Computed values

LuWO4 (P2/c) | DFT (PBEsol) | calculated band gap 0.0 eV
RuCu8 (I4/mmm), at 12 GPa | N12 | calculated band gap 0.0 eV
Ni<sub>2</sub>C (Pnnm) | DFT (r2SCAN) | calculated band gap 0.0 eV
AlB<sub>4</sub>N<sub>5</sub> (I-4) | rSCAN | calculated band gap 4.6 eV
BaAuSi (P6<sub>3</sub>/mmc) | vdW-DF3-opt2 | calculated band gap 0.0 eV
BaPdBi<sub>2</sub>O<sub>6</sub> (R3) | hybrid DFT (HSE06) | calculated band gap 2.1 eV
CsIrS2 (R-3m, rhombohedral) | hybrid DFT (HSE06) | calculated band gap 0.0 eV
ZnGePSb (Cc) | hybrid DFT (HSE06) | calculated band gap 1.2 eV
Mg<sub>2</sub>SnZnO<sub>4</sub> (Pmm2) | vdW-DF-cx | calculated band gap 1.0 eV
CuPO<sub>4</sub> (I-4) | hybrid DFT (HSE06) | calculated band gap 1.7 eV
ZnInAsSe (R3m), +0.5% biaxial strain in the (0001) plane | hybrid DFT (HSE06) | calculated band gap 1.0 eV
MnFeNiGa (Imm2) | hybrid DFT (HSE06) | calculated band gap 0.0 eV
LaY<sub>2</sub>Al<sub>9</sub> (R-3m) | M06-SX | calculated band gap 0.0 eV
In<sub>2</sub>AlN<sub>3</sub> (P-3m1) | DD-r2SCANH | calculated band gap 2.4 eV
Ca<sub>6</sub>S<sub>5</sub> (C2/m) | DFT (PBEsol) (remark: doubtful: the gap is so narrow that the bands may be crossed or inverted) | calculated band gap 0.1 eV
MnCo2Sn (Fm-3m), +2.25% shear strain between [110] and [001] | r2SCAN+rVV10 | calculated band gap 0.0 eV
Y<sub>2</sub>PtSi (Amm2) | r2SCAN+rVV10 | calculated band gap 0.0 eV
Hf2SSe3 (P-3m1) | HISS+SOC | calculated band gap 1.4 eV [experimental value: Hf2SSe3 (alloy, P-3m1): band gap 1.35 eV (300 K, optical absorption edge)]
4H-silicon carbide, -1% biaxial strain in the (11-20) plane | DD-r2SCANH | calculated band gap 3.4 eV [experimental value: unstrained SiC (4H, P63mc): band gap 3.2 eV (indirect)]
TlIn3H4Se4 (P1) | HSE06+D3(BJ) | calculated band gap 1.9 eV
Cu<sub>4</sub>TiTe<sub>4</sub> (I-42m), at 4 GPa | DFT (PBEsol) | calculated band gap 0.8 eV
ZrV3CN3 (Amm2) | DFT (LDA) | calculated band gap 0.0 eV
MgTl<sub>2</sub>SiS<sub>4</sub> (I-42m) | hybrid DFT (HSE06) | calculated band gap 1.5 eV
Ga<sub>2</sub>MoTa<sub>2</sub>V (P-4m2) | hybrid DFT (HSE06) | calculated band gap 0.0 eV